Simulation summary

According to PBE+D3(BJ), SnSSe in P21/m has a theoretical E_g of 0.64 eV. Experiment gives SnSSe (alloy, P-3m1) a band gap of 1.59 eV (nanostructure, diffuse reflectance).

At the DFT-PBEsol level, Zn5S3Se2(11-20) surface in R3m (5.8 Å slab) shows a theoretical E_g of 2.44 eV.